Within PBEsol, Fe_Sn in CsRbSnI₆ (F-43m, cubic) (site fraction 1/4) (remark: doubtful: the moment doesn't fit the electron count, so bands are partly filled on this k-mesh) is found to have a total magnetization of the cell of 2.25 μ_B and a maximum local spin moment of 2.203 μ_B.

Within r²SCAN, a (101) thin film of Pt₄Au (thickness ≈ 10 Å, indexed as {531} in the underlying cubic cell, Ni substituted for the outermost Pt) is found to have a calculated VBM–CBM gap of 0.00 eV.

CaZn₄Si₃ (P4/mmm, tetragonal) was studied in BEEF-vdW, where its D(E) averaged from about 0.4 eV below to about 0.4 eV above E_F equals 0.193 states/eV per atom.

In4Se5S3 (Cm) was studied in r2SCAN+D3(BJ), where its volume per atom equals 24.8 Å3/atom.

Ga₃As₂N (Cmc2₁, orthorhombic) was studied in LDA, where its formation energy referenced to the P63mc phases of GaN and GaAs equals 105.4 meV atom⁻¹.

Within r2SCAN+D3(BJ), C₇NH₃S (P1, triclinic) (remark: doubtful: this method may have relaxed the cell to another structure than the given one) is found to have a volume per atom of 11.0 Å3/atom. Measurements on it find a volume of 10.49 Å³/atom (diffraction).

The (001) facet of CoGaGe (P4/nmm, tetragonal) (10.9 Å thick layer) was studied in PBEsol (remark: doubtful), where its degree of spin polarisation around E_F equals 31.27 %.

Within HISS, the (100) facet of Ti₂Te₃ (C2/m, monoclinic) (18.0 Å thick layer) (remark: doubtful) is found to have a calculated smallest direct gap of 0.713 eV.

The (11-20) facet of NaZrS₂ (R-3m, rhombohedral) (5.4 Å thick layer) was studied in LDA, where its D(E) averaged from about 0.2 eV below to about 0.2 eV above E_F equals 0.307 states/eV per atom.

The (11-20) facet of MgHg₃S₃Se (R3m, rhombohedral) (10.4 Å thick layer) was studied in PET-MAD-S 1.6 (machine-learned potential), where its surface energy equals 0.31 J/m^2.

Within HISS, the (001) facet of Cu₈Sn (I4/mmm, tetragonal) (7.4 Å thick layer) (remark: doubtful: the k-mesh, or the interpolation on it, may be too coarse) is found to have a D(E) averaged from about 0.2 eV below to about 0.2 eV above E_F of 0.139 states/eV per atom.

Within SevenNet-0 (machine-learned potential), MoAg₃S₄ (Fmm2, orthorhombic) is found to have a volume per atom of 23.6 Å3/atom.

The (11-20) facet of Cd₄S₃Te (R3m, rhombohedral) (10.6 Å thick layer) was studied in HSE06, where its electron affinity equals 3.97 eV.

V_Pt⁰ (site 1 of 3) in Pt₅Ag (P4/mmm, tetragonal) (24-site supercell, μ_Pt at the Pt-rich limit) was studied in MS0 (remark: doubtful: it includes the strain energy of another functional's geometry), where its formation energy E_f equals 0.67 eV.

TiPdIn (P-62m, hexagonal) was studied in PBEsol, where its volume per atom equals 16.9 Å3/atom.

Within HSE06, Na₂SiN₂ (C2/m, monoclinic) is found to have a calculated VBM–CBM gap of 1.05 eV.